Calculated properties

DFT-PBE run on Mn₄O₃(OH)₃Br₂ (R3m, #160) finished: density = 4.05 g/cm3, decomposition energy (negative if stable) = 74 meV/atom, cohesive energy Ec = 4.15 eV/atom
DFT (r2SCAN) run on BaRu2Sb2 (I4/mmm) finished: shear modulus = 35 GPa, elastic modulus (E) = 88 GPa
a study of an altermagnet's splitting in HSE06 (with r2SCAN's k-mesh correction) run on RbTcF₄ (C2/c, #15) (remark: from a coarse k-mesh) finished: HSE06 mean altermagnetic band splitting = 0.021 eV
DFT (r2SCAN) run on Sc₃Pt₄Si₄ (Immm, #71) finished: cell volume per atom = 16.9 Å³ per atom
DFT (r2SCAN) run on strontium metaniobate (P6₃/mcm, #193) finished: density = 4.71 g/cm3, decomposition energy (negative if stable) = 39 meV/atom, cohesive energy Ec = 6.62 eV/atom [observed: SrNb2O6 (monoclinic, P21/c): density = 5.11 g/cm³ (298 K)]
DFT-PBE run on Ni₃ZnAl₂ (P-3m1, #164) finished: cell volume per atom = 12.1 Å³ per atom
hybrid DFT (HSE06) run on RbInSn₂Se₆ (P6₃/mcm, #193) finished: calculated energy gap = 1.69 eV
an independent-particle absorption spectrum (r2SCAN+rVV10, shifted to G0W0's gap) run on spinel CdIn2Se4 (Fd-3m), gap: G0W0, wavelength: 589, thickness: 500 finished: calculated absorption onset relative to the band gap = 0.36 eV, refractive index at a wavelength of 589 nm = 3.03, optical anisotropy Δn (589 nm) = 0.000
r2SCAN+rVV10 with independent particles and HSE06's gap, at long wavelengths run on LuAcS₃ (Cmcm, #63), gap: HSE06, wavelength: 589, thickness: 500 finished: index of refraction n(λ → ∞) at the independent-particle level = 2.47, zero-frequency birefringence at the independent-particle level = 0.047
r2SCAN+rVV10 run on cesium cadmium triiodide (Pnma, #62) finished: first-step mass loss due to I release = 20.3 %
r2SCAN+D4 run on Si₂H₅O(OH) (Cc, #9) finished: net spin moment = 0.00 μB/atom
r2SCAN+U run on LiCrF₅ (C2/c, #15) finished: F₂ release energy = 1.71 eV per molecule, first-step weight loss due to F₂ release = 6.2 %
r2SCAN+rVV10 run on cobalt oxyhydroxide (P3m1, #156) finished: calculated minimum direct band gap = 1.86 eV
DFT (r2SCAN) run on tantalum carbide (P6₃/mmc, #194) finished: cell volume per atom = 11.1 Å³ per atom [observed: TaC (Fm-3m): volume = 11.04 Å³/atom (diffraction)]
DFT (r2SCAN) run on Zn₂Mo₃O₈ (R3m, #160) finished: density = 6.04 g/cm3, decomposition energy (negative if stable) = 45 meV/atom, cohesive energy Ec = 5.22 eV/atom
r2SCAN+rVV10 run on Cs₃Cl₂ (R-3m, #166) finished: cell volume per atom = 54.2 Å³ per atom
r2SCAN+rVV10 run on Na₂BiAs (P2₁/c, #14) finished: bulk modulus B = 24 GPa
DFT (r2SCAN) run on LuCuO₂ (R-3m, #166) finished: density = 7.76 g/cm3, decomposition energy (negative if stable) = 28 meV/atom, cohesive energy Ec = 6.05 eV/atom
r2SCAN+U+rVV10 run on thallium manganese chloride (Pnma, #62) finished: maximum altermagnetic splitting ΔE_max = 0.13 eV, mean altermagnetic band splitting = 0.009 eV, energy of the lowest non-altermagnetic order relative to the lowest altermagnetic order = 0.0 meV per magnetic atom
DFT-PBEsol run on ScVH₆ (P4/mmm, #123) finished: cell volume per atom = 5.6 Å³ per atom
DFT (r2SCAN) run on rutile VO2 (P42/mnm) finished: density = 4.72 g/cm3, decomposition energy (negative if stable) = 14 meV/atom, cohesive energy Ec = 6.08 eV/atom, DOS(EF) = 0.43 per eV per atom [observed: density = 4.65 g/cm³ (tetragonal, theoretical density); VO2 (P21/c): cohesive energy = 5.96 eV per atom (heats of formation)]
DFT (r2SCAN) run on NaTlS₂ (P6₃/mmc, #194) finished: formation enthalpy = -0.66 eV/atom
DFT-PBE run on tin monoxide (R-3, #148) finished: density = 4.86 g/cm3, decomposition energy (negative if stable) = 45 meV/atom, cohesive energy Ec = 4.36 eV/atom [observed: SnO (P4/nmm): cohesive energy = 837.1 kJ/mol, or 4.338 eV per atom (atomisation enthalpy at 298 K); SnO (tP4, P4/nmm): density = 6.45 g/cm³]
DFT (r2SCAN) run on OsSbO4 (C2/c) finished: formation enthalpy = -1.25 eV/atom
hybrid DFT (HSE06) run on antifluorite Mg2Sn (Fm-3m) finished: calculated minimum direct band gap = 2.05 eV [observed: smallest direct gap = 1.2 eV]
r2SCAN+U run on Rb3FeO4 (I-42m) finished: density = 3.69 g/cm3
DFT (r2SCAN) run on lead tetrafluoride (I4/mmm, #139) finished: cell volume per atom = 14.7 Å³ per atom [observed: volume = 14.48 Å³/atom (diffraction)]
DFT (r2SCAN) run on LiBa2InS4 (C2) finished: density = 4.12 g/cm3, decomposition energy (negative if stable) = 107 meV/atom, cohesive energy Ec = 4.17 eV/atom
r2SCAN+rVV10 run on 3R-ZrCl2 (R3m) finished: cell volume per atom = 21.4 Å³ per atom [observed: volume = 21.33 Å³/atom (diffraction)]
hybrid DFT (HSE06) run on CsPbBr3 (P4/mbm) finished: calculated minimum direct band gap = 2.38 eV
DFT-PBE run on Cs₂MgTiSe₄ (Fddd, #70) finished: formation enthalpy = -1.30 eV/atom
r2SCAN+U run on Na5Mn3F12 (P-1) finished: formation enthalpy = -2.96 eV/atom